Simulation summary

compound	symmetry	system	theory	remark	result	observed
MgV2O6	C2/m, monoclinic	under an applied pressure of 8 GPa	vdW-DF3-opt2	-	calculated band gap 2.50 eV	-
InGaN2	P-4m2, tetragonal	-	MGGAC	-	calculated band gap 0.84 eV	In0.5Ga0.5N (alloy, wurtzite, P63mc): band gap = 1.75 eV (film, 295 K, optical absorption)
SrCaO2	R-3m, rhombohedral	under biaxial strain of -4.5% in the (11-20) plane	DFT (r2SCAN)	-	lowest optical phonon at the zone centre (negative if imaginary) 150.4 cm⁻¹; mean lattice thermal conductivity at 300 K 12.37 W/(m K); lattice thermal conductivity across the c axis at 300 K 12.39 W/(m K); lattice thermal conductivity along the c axis at 300 K 12.32 W/(m K); mean lattice thermal conductivity at 300 K with a single isotope of each element 12.49 W/(m K)	-
MoRu3Co2	P-6m2, hexagonal	-	HISS	-	calculated band gap 0.00 eV	-
Li3H2F	Immm, orthorhombic	-	hybrid DFT (HSE06)	-	energy of formation -1.30 eV per atom	-
AgGaSiSe4	I-4, tetragonal	lattice fixed to that of AgInSiSe4	DFT (r2SCAN)	-	static permittivity 9.7	-
MnCo2Pt	P4/mmm, tetragonal	-	HISS	-	net moment 2.14 μB per atom	-
MgHfGa6	P4/mmm	-	DFT (r2SCAN)	-	resistivity from phonons at 300 K (in the basal plane) 19.96 μΩ cm; resistivity from phonons at 300 K (along c) 19.04 μΩ cm; electron-phonon coupling constant λ 0.656; electrons' mean free path at 300 K 6.464 nm	-
CaMgTi2O6	R3, rhombohedral	-	SOGGA	-	volume 10.9 Å³ per atom	-
BSF	P3m1, trigonal	-	r²SCAN+D3(BJ)	-	lowest optical phonon at the zone centre (negative if imaginary) 250.8 cm⁻¹; mean lattice thermal conductivity at 300 K 24.30 W/(m K); lattice thermal conductivity across the c axis at 300 K 35.17 W/(m K); lattice thermal conductivity along the c axis at 300 K 2.548 W/(m K); mean lattice thermal conductivity at 300 K with a single isotope of each element 24.79 W/(m K)	-
SrSn4Se2S3	Imm2, orthorhombic	-	DFT (r2SCAN)	-	volume 26.5 Å³ per atom	-
Cd6S3Se2Te	P-4m2, tetragonal	-	BEEF-vdW	-	energy of formation -0.61 eV per atom	-
BeO	P4_2/mnm, tetragonal	-	HSE06+BSE	-	binding energy of the lowest direct exciton 0.749 eV; energy of the lowest bright exciton 8.503 eV; refractive index at 589 nm with excitons 1.741	BeO (phase not stated): refractive index = 1.73 (at 589 nm, single value); BeO (wurtzite, P63mc): exciton binding energy = 175 meV
BaPdAgIn	R3m, rhombohedral	-	MACE-MPA-0 (machine-learned potential)	without LO-TO splitting	top optical phonon 147 cm⁻¹	-
ScRhCuAl	F-43m, cubic	-	DFT-PBEsol	-	resistivity at 300 K 18.9 μΩ cm	-
MgZn2SeTe2	P3m1, trigonal	-	PET-MAD-S 1.6 (machine-learned potential)	-	lowest optical phonon at the zone centre (negative if imaginary) 36.28 cm⁻¹; mean lattice thermal conductivity at 300 K 8.246 W/(m K); lattice thermal conductivity across the c axis at 300 K 8.999 W/(m K); lattice thermal conductivity along the c axis at 300 K 6.739 W/(m K); mean lattice thermal conductivity at 300 K with a single isotope of each element 8.593 W/(m K)	-